| Compound | Space group | System | Theory | Remark | net magnetization [μB/atom] | experiment |
|---|---|---|---|---|---|---|
| triclinic V$_3$Se$_4$ | P-1 | +2.25% uniaxial strain along [100], other dimensions held | HSE12s | - | 0.00 | - |
| Na2RuBr6 | R-3 | - | optPBE-vdW | - | 0.22 | - |
| Fe2Mo | P63/mmc | +0.75% biaxial strain in the (11-20) plane | MS2 | - | 0.67 | - |
| hexagonal Ti$_2$AgAl$_3$ | P6$_3$/mmc | - | DFT-PBEsol | - | 0.14 | - |
| tetragonal Na$_3$NiO$_2$ | P4$_2$/mnm | spins alternating (001) planes | mBEEF | - | 0.00 | - |
| tetragonal SrMnZnAs | P4/nmm | - | HISS | - | 1.18 | - |
| CeRu₂As₂ | I4/mmm | - | OFR2 | - | 0.16 | saturation moment per atom = 0.234 μB (powder, in a saturating field, along c, 2 K, high-field magnetisation along the easy axis) |
| triclinic MnCoPd$_2$Ni$_8$ | P-1 | +2.4% biaxial strain in the (001) plane | DFT-PBEsol | - | 0.91 | - |
| monoclinic iron oxychloride | P2/c | on the lattice of FeOBr | r2SCAN+rVV10 | - | 0.00 | - |
| monoclinic Au$_7$Ni$_2$In$_2$ | C2/m | on the lattice of Au7Ag2In2 | DFT (LDA) | - | 0.08 | - |
| cubic FeRu$_7$ | Fm-3m | on the lattice of TiRu7 | DFT-PBEsol | - | 0.20 | - |
| Mn4Fe2GeSi | P-4m2 | -2.4% biaxial strain in the (001) plane | TM | doubtful | 0.50 | - |
| C15 UIr$_2$ | - | - | DFT-r2SCAN | - | 0.70 | - |
| hexagonal MoRh$_3$Co$_2$ | P-6m2 | - | HLE17 | - | 0.81 | - |
| tetragonal MgFe$_2$B$_2$ | I4/mmm | - | DFT-r2SCAN | not the ground state | 0.57 | - |
| cubic BaCuTiH$_6$ | F-43m | - | DFT-PBEsol | doubtful: the cells may differ in a second way, such as a distortion that only some of them made, so their differences needn't come from the stated change | 0.12 | - |